Calculated properties

the TaCoB$_{3}$(010) surface (space group No. 63) (spin-unpolarized) was studied in r²SCAN, where its surface energy γ equals 2.60 J m⁻².

Within HSE06, Ba3Lu4O9 (space group R32) is found to have a cell volume per atom of 16.2 A^3/atom. Experiment gives Ba3Lu4O9 (R3) a volume of 16.24 Å³/atom (diffraction).

Within r²SCAN, SrLaPSe (space group No. 123) is found to have a magnetic moment per atom of 0.00 Bohr magnetons per atom.

Within r2SCAN+U, hydrogen at an interstitial site (H$_{i}$) in Al$_{3}$VO$_{6}$ (space group No. 146) is found to have a binding energy E$_{b}$ of one inserted H atom of -1.69 eV, an excess volume of the cell with one added H atom over the pristine cell of 5.1 Å^3 and a change in the cell's net magnetic moment due to a single hydrogen interstitial of 1 μB.

Within r2SCAN+rVV10, LiCd$_{2}$Zn$_{2}$AlS$_{6}$ (space group No. 1) is found to have an E$_{form}$ of -1.07 eV atom⁻¹.

Within HSE06, BiCu2SbS4 (space group Pmc21) is found to have a theoretical minimum direct energy gap of 1.68 eV.

Within HSE06, K$_{3}$SbO$_{4}$ (space group No. 2) is found to have a theoretical minimum direct energy gap of 4.16 eV and a theoretical E$_{g}$^SOC of 4.10 eV.

Within r²SCAN, Rh2O3(II)-type Al$_{2}$O$_{3}$ is found to have a cell volume per atom of 8.3 A^3/atom. As measured, Al2O3 (R-3c) has a volume of 8.50 Å³/atom (diffraction).

Within r²SCAN, LiB (space group No. 194) is found to have an E$_{form}$ of -0.21 eV atom⁻¹.

Within r2SCAN+rVV10, K$_{2}$MgSiS$_{4}$ (space group No. 70) is found to have a cell volume per atom of 25.9 A^3/atom.

Within r²SCAN, hydrogen at an interstitial site (H$_{i}$) in GdMgAlO$_{4}$ (space group No. 62) (remark: may include the filling of a band) is found to have a binding energy E$_{b}$ of one inserted H atom of -2.44 eV.

Within r2SCAN+rVV10, Cd$_{3}$S$_{2}$Cl$_{2}$ (space group No. 199) is found to have an ionisation energy of a hydrogen-like donor of 29.3 meV, an effective donor Bohr radius a$_{D}$ of 19.7 Å and a static dielectric constant for point-charge screening of 12.8.